Calculated properties

Crystal & Space group & System & Theory & Remark & Top optical phonon [cm-1] & experimental value \\
\hline
BeNa2SnS4 & I-4 & - & r2SCAN & without LO-TO splitting & 513 & - \\
W$_{3}$Nb & Cmcm, #63 & - & PET-OMAD-S (machine-learned potential) & without LO-TO splitting & 250 & - \\
Mo2IrRh & P4/mmm & +0.8% biaxial strain in the (001) plane & HSE06 & without LO-TO splitting & 205 & - \\
IrSF & P3m1, #156 & - & rVV10 & without LO-TO splitting & 444 & - \\
Sn$_{2}$PtS$_{3}$Se$_{3}$ & Cm, #8 & - & r2SCAN+rVV10 & without LO-TO splitting & 329 & - \\
Pd$_{2}$Cu$_{2}$Sn & I4mm, #107 & fixed Au$_{2}$Cu$_{2}$Sn cell & MACE-MPA-0 (machine-learned potential) & without LO-TO splitting & 141 & - \\
calcium carbide-II & C2/c, #15 & - & PBEsol & without LO-TO splitting & 1878 & highest zone-centre phonon 1874 cm⁻¹ (powder, Raman) \\
VIr2Ga & Fm-3m & - & PBEsol & without LO-TO splitting & 233 & - \\
chalcopyrite silver gallium sulfide & - & +1.2% [110] uniaxial strain & r2SCAN & without LO-TO splitting & 360 & unstrained AgGaS2 (I-42d): highest zone-centre phonon 368.3 cm⁻¹ (E(TO) mode) \\
Na$_{2}$BaSiSe$_{4}$ & I$\bar{4}$2m, #121 & - & PET-OMAD-S+D3(BJ) (machine-learned potential) & without LO-TO splitting & 408 & - \\
BaLaGa$_{4}$ & P6/mmm, #191 & - & PBEsol & without LO-TO splitting & 227 & - \\
γ-indium monoselenide & R3m, #160 & +3.38% [1$\bar{1}$00]/[11$\bar{2}$0] shear strain & HSE06+D3 & without LO-TO splitting & 230 & unstrained InSe (gamma (layered), R3m): highest zone-centre phonon 227 cm⁻¹ (Raman) \\
Cd$_{3}$ZnS$_{3}$Te & P3m1, #156 & (0001) biaxial strain, ε = -1.5% & PET-OMat-S (machine-learned potential) & without LO-TO splitting & 306 & - \\
Ba$_{3}$SrNb$_{2}$O$_{9}$ & P$\bar{3}$m1, #164 & - & PBEsol & without LO-TO splitting & 820 & - \\
Al$_{3}$Ga$_{2}$PAs$_{4}$ & Imm2, #44 & under 2 GPa & HSE06 & without LO-TO splitting & 439 & - \\
Zn2Sc6O & Fm-3m & - & r2SCAN & without LO-TO splitting & 437 & - \\
SrNbNO$_{2}$ & I4cm, #108 & -1% [110] uniaxial strain & PBEsol & without LO-TO splitting & 902 & - \\
AlB$_{2}$N$_{3}$ & P6$_{3}$mc, #186 & - & r2SCAN & without LO-TO splitting & 1257 & - \\
Mo$_{2}$NiGa & F$\bar{4}$3m, #216 & fixed Fe$_{2}$NiGa cell & r2SCAN & without LO-TO splitting & 318 & - \\
RbNaZn$_{2}$P$_{2}$ & P$\bar{3}$m1, #164 & - & PBEsol & without LO-TO splitting & 331 & - \\
w-boron nitride & - & +2.25% [1$\bar{1}$00]/[11$\bar{2}$0] shear strain & PBEsol & without LO-TO splitting & 1118 & unstrained BN (hexagonal, P63/mmc): highest zone-centre phonon 1370 cm⁻¹ (Lorentz oscillator parameters from literature infrared data) \\
Pt2CuLi & Fm-3m & - & PET-MAD-S 1.6 (machine-learned potential) & without LO-TO splitting & 442 & - \\
cubic tin dioxide & Pa$\bar{3}$, #205 & - & PET-MAD-S 1.6 (machine-learned potential) & without LO-TO splitting & 661 & SnO2 (rutile, P42/mnm): highest zone-centre phonon 776 cm⁻¹ (single crystal, B2g, Raman) \\
tetradymite-type Sb$_{2}$SeTe$_{2}$ & - & - & MACE-MPA-0+D3(BJ) (machine-learned potential) & without LO-TO splitting & 180 & highest zone-centre phonon 168 cm⁻¹ (rhombohedral tetradymite-type, 300 K, polarised micro-Raman) \\